{"formula": "rutile-type RhO2", "case": "ε_[110] = +1.5%, uniaxial", "xc": "LDA", "electronic density of states near the Fermi level (within about 0.2 eV) [states/eV per atom]": 0.586, "strain energy per atom [meV/atom]": 3.291, "uniaxial stress (tension positive) [GPa]": 6.719}
{"formula": "hexagonal ordered VSe0.5S0.5", "sg": "P-6m2", "xc": "PET-OMat-S (machine-learned potential)", "heat of formation [eV atom⁻¹]": -0.67}
{"formula": "ordered W0.5Mo0.5O3", "case": "free-standing 2D crystal, uniaxial strain εxx = +0.5%, x ∥ shortest lattice vector", "xc": "MACE-MPA-0 (machine-learned potential)", "strain energy per atom [meV/atom]": 0.226, "uniaxial stress as force per unit width (positive for tension) [N/m]": 0.809}
{"formula": "MgIn", "sg": "P4/mmm", "case": "+2% biaxial strain in the (110) plane, other dimensions held", "xc": "PET-OMat-S (machine-learned potential)", "remark": "doubtful: it relaxed to a cell whose proportions differ from the given one's by over 8%; without LO-TO splitting", "highest optical phonon frequency at Γ [cm-1]": 170}
{"formula": "YAlN2", "sg": "P4/mmm", "xc": "SevenNet-0 (machine-learned potential)", "bulk modulus [GPa]": 197}
{"formula": "RbSrFe4As4", "sg": "C2/m", "xc": "PBEsol", "electronic density of states near the Fermi level (within about 0.2 eV) [states/eV per atom]": 0.796, "electron spin polarization in an energy window around EF [%]": -32.70}
{"formula": "rhombohedral ordered In0.5Ga1.5O3", "sg": "R3", "case": "(0001)-plane biaxial strain: +2%", "xc": "PBEsol", "V/N [Å³ per atom]": 10.7}
{"formula": "orthorhombic Zr3MoN4", "sg": "Cmmm", "case": "ε_[010] = -0.75%, uniaxial", "xc": "PET-OMAD-S (machine-learned potential)", "strain energy per atom [meV/atom]": 0.997, "uniaxial stress (tension positive) [GPa]": -3.954}
{"formula": "WTe2", "case": "sheet, +1.6% uniaxial strain in its plane, at right angles to a shortest lattice vector, other dimensions held", "xc": "PBEsol", "average nearest-neighbor distance [Å]": 2.709, "vertical height h between the lowest and highest atoms [Å]": 3.599, "minimum first-shell distance around W [Å]": 2.709, "longest W bond length in the first coordination shell [Å]": 2.719}
{"formula": "orthorhombic RuCoIrPtSi8", "sg": "Pmm2", "case": "(001)-plane biaxial strain: -2.4%", "xc": "r²SCAN", "V/N [Å³ per atom]": 14.4}
{"formula": "Sc2BiAlO6", "sg": "R3", "case": "+2% uniaxial strain along [0001]", "xc": "PBEsol", "strain energy per atom [meV/atom]": 2.194, "uniaxial stress (tension positive) [GPa]": 3.103}
{"formula": "orthorhombic WTi3O8", "sg": "C222", "case": "(010)-plane biaxial strain: +1.5%", "xc": "PBEsol", "magnetic moment [μB per atom]": 0.08}
{"formula": "antifluorite Mg2Ge", "sg": "Fm-3m", "xc": "r²SCAN", "Poisson's ratio (Voigt–Reuss–Hill average)": 0.158, "polycrystalline longitudinal sound velocity [km/s]": 6.274, "speed of sound (shear waves, polycrystal) [km/s]": 3.998, "θD from elastic constants [K]": 471.4, "experiment": "Debye temperature = 492 K (from elastic constants measured by sound velocities at 80-300 K)"}
{"formula": "monoclinic ordered Mg0.75Zn0.25O", "sg": "C2/m", "xc": "PBEsol", "minimum first-shell distance around O [Å]": 2.095, "longest O bond length in the first coordination shell [Å]": 2.140}
{"formula": "orthorhombic FeMnNi", "sg": "Fmm2", "case": "ε_[100] = -1%, uniaxial", "xc": "PBE", "longest Fe bond length in the first coordination shell [Å]": 2.534, "mean strain normal to the load axis [%]": 0.365}
{"formula": "tetragonal CaSe2", "sg": "I4/mmm", "case": "ε_[001] = +1%, uniaxial", "xc": "rVV10", "lowest zone-center optical phonon frequency (negative if imaginary) [cm-1]": 14.25}
{"formula": "tetragonal ordered BaZr0.5Ti0.5O3", "sg": "P4/mmm", "case": "(001)-plane biaxial strain: +1.5%", "xc": "PET-OMAD-S+D3(BJ) (machine-learned potential)", "strain energy per atom [meV/atom]": 6.519, "avg. in-plane stress (+ = tension) [GPa]": 5.052}
{"formula": "TiTaC", "sg": "Imma", "case": "+2.25% biaxial strain in the (001) plane, other dimensions held", "xc": "PET-OMAD-S (machine-learned potential)", "strain energy per atom [meV/atom]": 15.66, "avg. in-plane stress (+ = tension) [GPa]": 7.991}
{"formula": "tetragonal ordered ZnSe0.4Te0.6", "sg": "I-4m2", "case": "ε_[001] = +1.5%, uniaxial", "xc": "r²SCAN", "computed minimum direct band gap [eV]": 1.356}
{"formula": "orthorhombic Pb2SnS2Te", "sg": "Immm", "case": "(001)-plane biaxial strain: -1.5%", "xc": "LDA", "V/N [Å³ per atom]": 25.9}
{"formula": "orthorhombic NbCoCu", "sg": "Imma", "xc": "PBEsol", "V/N [Å³ per atom]": 12.8}
{"formula": "tetragonal ordered Mg0.5Cd0.5Te", "sg": "P4/mmm", "case": "[001] axis strained by -1.5%, remaining dimensions unchanged", "xc": "PET-OMAD-S (machine-learned potential)", "remark": "without LO-TO splitting", "highest optical phonon frequency at Γ [cm-1]": 187}
{"formula": "cubic K2WCl6", "sg": "Fm-3m", "case": "at 1 gigapascals", "xc": "HSE06", "computed band gap [eV]": 0.00}
{"formula": "A15 Ta3Au", "case": "(110)-plane biaxial strain: +3%", "xc": "PBEsol", "V/N [Å³ per atom]": 17.9, "experiment": "unstrained Ta3Au (Pm-3n): volume = 17.78 Å³/atom (diffraction)"}